DFT results

(10-10)-oriented HfTa2C3 surface [P-3m1, no. 164], 11.0 Å slab | PBEsol | mean distance to the nearest neighbour 2.111 Å | distance between the film's outermost nuclei 9.763 Å | shortest distance between two atoms 1.991 Å
monteponite (CdO), (001) slab, 9.6 Å slab | PBE | surface energy 0.54 J/m² [experiment: CdO (Fm-3m): mean surface energy = 0.5 J/m² (rough surface enthalpy from heat of dissolution of powder, heat of solution calorimetry)]
Bi2Sb4Se6Te3 [C2/m], sheet, 1 layer | PBE+D3(BJ) | mean distance to the nearest neighbour 2.868 Å | height between the outermost atoms 7.291 Å | lattice constant a 4.117 Å | lattice constant b 21.43 Å
WVS4 [P-6m2, no. 187], Br_S (next to 3 V), x_Br = 6.25% | PBE+D3(BJ) | density of states within about 0.4 eV of the Fermi level 0.311 states/eV per atom
(010)-oriented NbMo surface [Cmmm, no. 65], 6.9 Å slab | PBE | work function 4.60 eV
ZrTa3C4 [Pm-3m, no. 221] | PBEsol | lattice constant a 4.489 Å
Zn5S2SeTe2 [Imm2, no. 44] | Stillinger-Weber (force field) | shear modulus (Hill average) 28.58 GPa | Young's modulus (Hill average) 76.91 GPa
(010)-oriented Al2GeSiO7 surface [Cm, no. 8], 3.9 Å slab | SCAN (remark: doubtful: it includes the strain energy of another functional's geometry) | surface energy 2.42 J/m²
MgCN2 [R-3m, no. 166], neutral O_i, periodic cell with 32 atoms | r²SCAN | largest shift of a host atom 1.121 Å
ScZr3Si4 [Imm2, no. 44] | PET-MAD-S 1.6 (machine-learned potential) | volume 17.8 Å³ per atom
ScGe2SbS5 [P3m1, no. 156] | MS2 | mean electron mass 0.76 electron masses
YSc3In4Al4N12 [P3m1, no. 156] | PBEsol | density 6.053 g/cm³ | mean distance to the nearest neighbour 2.171 Å | lattice constant a 6.301 Å | lattice constant c 7.652 Å | mean distance from Sc to its 6 nearest neighbours 2.227 Å | mean distance from Y to its 6 nearest neighbours 2.291 Å
TaNbCN [P3m1, no. 156], neutral V_N, periodic cell with 36 atoms | PBE | density of states within about 0.4 eV of the Fermi level 0.474 states/eV per atom
Ag6ZnSn [Pmm2], neutral Sn vacancy, 32-atom cell | PBEsol | mean outward shift of the defect site's first shell of neighbours -0.056 Å | largest shift of a host atom 0.071 Å
(001)-oriented rock-salt ZrN surface, 15.9 Å slab | PBE (remark: doubtful: it includes the strain energy of another functional's geometry) | surface energy 1.36 J/m²
(110)-oriented B3 AlSb surface, 13.1 Å slab | PBE | ionization potential 4.67 eV [experiment: ionisation energy = 5.22 eV ((110) face)]